First-principles data

compound, symmetry, measured, functional, volume [Å3/atom]
Mg3Fe2O5, P-1, -, r2SCAN+U, 9.7
La6Ag5, Immm, -, r2SCAN, 29.4
RbSrCdCl5, C2/c, -, r2SCAN+rVV10, 32.9
Y5Ga2As, I4/mcm, -, r2SCAN, 25.1
cubic zinc chloroborate boracite, -, -, r2SCAN, 9.1
BaGa4, I4/mmm, volume 22.48 Å³/atom (diffraction), r2SCAN, 22.4
Cs2LiAgSe2, Ibam, -, r2SCAN+rVV10, 29.0
C5H5N3OS, P21/c, "volume 11.65 Å³/atom (298 K, diffraction)", r2SCAN+rVV10, 10.8
Y6IrI10, P-1, -, r2SCAN+rVV10, 36.8
KTl2AsBr6, R-3, -, r2SCAN+rVV10, 34.1
RbAl2Br8, C2/m, -, r2SCAN+rVV10, 33.8
Cu3Ni4ZrO12, Im-3, -, r2SCAN+U, 9.2
Rb2K3F5, C2/m, -, r2SCAN, 20.6
ScV6Ge6, P6/mmm, -, r2SCAN, 15.0
VCu4Au5, P4/mmm, -, r2SCAN, 14.8
BiMnSe2Br, C2/m, -, r2SCAN+rVV10, 25.6